Calculated properties

r2SCAN run on C2F3N (space group Cmc21), at 3 GPa finished: CBM effective mass = 2.01 m_e
r2SCAN run on Hf2MoSiC4 (space group P3m1), P3m1 order with 10% unlike pairs finished: DOS within ~0.4 eV of E_F = 0.248 states/eV per atom, energy difference ΔE with respect to the P3m1 arrangement having 40% dissimilar-atom pairs = 0.328 meV atom⁻¹
HSE06 run on monoclinic Pb3SeOI2 (space group No. 8) finished: E_form = -0.73 eV atom⁻¹
SevenNet-0 (machine-learned potential) run on orthorhombic BAl4NAs4 (space group No. 44) finished: lowest q = 0 optical phonon frequency ν_opt (minus sign if imaginary) = -784.0 1/cm
r2SCAN run on BaBiO3 (space group Pm-3m) finished: volume per atom = 16.7 Å³/atom; vs measured: BaBiO3 (C2/m): volume 16.35 Å³/atom (diffraction)
r2SCAN run on orthorhombic Cs2K4I5Br (space group No. 38), +5.4% [001]/[010] shear strain finished: directionally averaged hole effective mass (harmonic mean) = 1.258 m_e, energy relative to the unstrained structure = 1.256 meV atom⁻¹, shear component of the stress tensor = 0.159 GPa
PET-MAD-S 1.6 (machine-learned potential) run on trigonal Cs3RbK2Sb2 (space group No. 156) finished: E_form = -0.56 eV atom⁻¹
revTPSS run on tetragonal Pt2B (space group No. 123) (remark: doubtful: it includes the strain energy of another functional's geometry) finished: E_form = -0.07 eV atom⁻¹
HSE06 run on monoclinic PbCd3S4 (space group No. 6), +1.5% (001) biaxial strain finished: length of lattice vector a = 7.191 angstrom, b-axis lattice constant = 4.266 angstrom, lattice parameter c = 7.288 angstrom, ρ = 5.009 g cm⁻³, mean distance to the closest neighbouring atom = 2.585 angstrom, minimum first-shell coordination distance d_min of S = 2.555 angstrom
r2SCAN run on orthorhombic Ti4PtNiAl6 (space group No. 44), (001) plane strained biaxially by +1%, remaining dimensions unchanged finished: calculated band gap = 0.00 eV
SOGGA11 run on Fe5Ir (space group Amm2) (remark: doubtful: the cell isn't fully relaxed) finished: E_form = -0.01 eV atom⁻¹
LDA run on rhombohedral HfTiSnS6 (space group No. 148), R-3 site ordering, fraction of unlike pairs = 0% (remark: doubtful: it includes the strain energy of another functional's geometry) finished: energy relative to the ordered R3 structure = 7.278 meV atom⁻¹